Computed values

Crystal, Symmetry, Case, Functional, Remark, Result, measured
cubic sodium niobate, -, -, WC, doubtful, electron effective mass m* 0.38 mₑ, -
Cd3SeTe2, I-4m2, -, DFT (LDA), -, V/N 31.1 Å³ per atom, -
LaYGa2O6, R32, "+2% uniaxial strain along [0001], other dimensions held", DFT-PBEsol, -, average nearest-neighbor distance 2.044 Å; minimum distance from La to its nearest neighbors 2.356 Å; maximum first-shell bond length around lanthanum 2.356 Å, -
SbNbO4, Pna21, -1% biaxial strain in the (001) plane, DFT-PBEsol, -, V/N 13.2 Å³ per atom, unstrained SbNbO4 (Pna21): volume 13.47 Å³/atom (diffraction)
Cd₄GeSiO₈, "P3m1, trigonal", -, DFT-PBEsol, -, lowest ω_opt(Γ) (< 0 if imaginary) 19.73 cm^-1, -
molybdenum diselenide, -, "sheet, in-plane ε_xx = ε_yy = -1.5%", DFT-PBE, -, electron affinity 3.72 eV, -
Sn₂AsI, "Pmc2₁, orthorhombic", -2.4% uniaxial deformation along [001], DFT (LDA), -, computed energy band gap 0.00 eV, -
gallium(II) sulfide, "P6₃mc, hexagonal", -, r2SCAN+rVV10, -, ΔE_f -0.83 eV/atom, GaS (P63/mmc): formation enthalpy -209.3 kJ/mol (298 K)
sodium hexafluorotitanate, "P-3m1, trigonal", -, PET-MAD-S 1.6 (machine-learned potential), doubtful: the cell is unstable against strain in DFT, elastic modulus C11 78.64 GPa; elastic modulus C12 24.41 GPa; elastic modulus C13 20.12 GPa; elastic modulus C33 60.74 GPa; elastic modulus C44 -7.73 GPa, -
ScAlN₂, "P4/mmm, tetragonal", "under biaxial strain of +2.4% in the (100) plane, other dimensions fixed", DFT-PBEsol, -, lowest ω_opt(Γ) (< 0 if imaginary) -67.58 cm^-1, -
BaMnAu₂, "P4/mmm, tetragonal", (110)-plane biaxial strain: -1%, DFT-PBEsol, -, strain perpendicular to the (110) plane 0.846 %, -
IrCoSi₂, "P2₁, monoclinic", +2% uniaxial deformation along [100], PET-OMat-S (machine-learned potential), -, V/N 12.4 Å³ per atom, -
SnPbSSe, -, "sheet, in-plane ε_xx = ε_yy = +1.5%", DFT-PBE, -, electron effective mass m* 0.14 mₑ, -
ScAlNb₂O₈, "C222, orthorhombic", (010)-plane biaxial strain: +1.2%, DFT-r2SCAN, -, V/N 12.4 Å³ per atom, -
GaN, P63/mmc, at 4.5 GPa, DFT (LDA), -, V/N 13.2 Å³ per atom, GaN (P63mc) at ambient pressure: volume 11.52 Å³/atom (diffraction)
GaAl₂As₃, "P3m1, trigonal", in the unit cell of GaAl₂P₃, PET-MAD-S 1.6 (machine-learned potential), -, lowest ω_opt(Γ) (< 0 if imaginary) 54.56 cm^-1, -
PbGeSSe, "P4/mmm, tetragonal", -, LAK, doubtful: it includes the strain energy of another functional's geometry, ΔE_f -0.26 eV/atom, -
Rb2NaAgTi2O6, C2, +4.5% shear strain between [001] and [010], DFT-r2SCAN, -, average nearest-neighbor distance 2.086 Å; minimum distance from O to its nearest neighbors 1.759 Å; maximum first-shell bond length around oxygen 1.998 Å, -
AgZnN, "P6₃/mmc, hexagonal", -, DFT-PBEsol, -, electronic density of states near the Fermi level (within about 0.2 eV) 0.119 states/eV per atom, -
In₂GaAs₃, "I-4m2, tetragonal", -, DFT-PBE, doubtful, G_Hill 27.27 GPa; Hill-averaged Young's modulus 69.58 GPa; elastic modulus C11 90.74 GPa; elastic modulus C12 24.94 GPa; elastic modulus C13 38.71 GPa; elastic modulus C33 79.43 GPa, -
VW₂N₃, "P-6m2, hexagonal", -, DFT (LDA), -, V/N 9.4 Å³ per atom, -
AuGaO₂, "P6₃/mmc, hexagonal", -, DFT-PBE, -, ΔE_f -1.16 eV/atom, -
Zr2WTaSi4, Pm, -, SevenNet-0 (machine-learned potential), without LO-TO splitting, highest optical phonon frequency at Γ 394 cm^-1, -
ZnHgSe₂, "P-6m2, hexagonal", -, PBE+D3(BJ), -, V/N 26.4 Å³ per atom, -
beta-NbNO, -, -, DFT-PBEsol, -, minimum distance from Nb to any other atom 1.986 Å, -
Sc₂NBr₃, "Ibam, orthorhombic", under 3 GPa pressure, DFT-PBEsol, -, m_h* (harmonic average over directions) 0.522 mₑ, -
Fe₂Pt₃Co₃, "P4mm, tetragonal", (001)-plane biaxial strain: +1.6%, DFT-PBEsol, -, magnetic moment 1.46 Bohr magnetons per atom, -
Pb2Zr2SSe5, Amm2, -, mBJ, -, computed energy band gap 0.58 eV, -
TiLi₃, "Pm-3m, cubic", -, DFT-r2SCAN, -, V/N 18.1 Å³ per atom, -
BeZnSeTe, "P3m1, trigonal", (0001)-plane biaxial strain: -0.75%, DFT-PBE, -, lowest ω_opt(Γ) (< 0 if imaginary) 61.46 cm^-1; average electronic part of the relative permittivity 7.265, -
CdIn2SnSb4, Cm, "+1.5% biaxial strain in the (001) plane, other dimensions held", DFT-PBEsol, -, computed energy band gap 0.00 eV, -
Zr4Cu4HgGe, Cmmm, +1% biaxial strain in the (010) plane, SevenNet-0 (machine-learned potential), -, strain energy E_s 1.564 meV/atom; mean biaxial stress (tension positive) 1.427 GPa, -